Calculated properties

At the PBE level, Ni2InBi (P4mm) (at 16 GPa) shows a volume of 16.3 Å³/atom.

According to PBE+U, monoclinic Fe2 Na4 Ni1 O6 (C2/m) has a volume of 14.0 Å³/atom.

At the PBEsol level, perovskite sodium trifluorozincate shows a volume of 11.7 Å³/atom. Experiment gives it a volume of 11.72 Å³/atom (293 K, diffraction).

According to LDA, rock-salt lead monoselenide (Fm-3m) has a volume of 27.0 Å³/atom. Measurements on it find a volume of 28.71 Å³/atom (diffraction).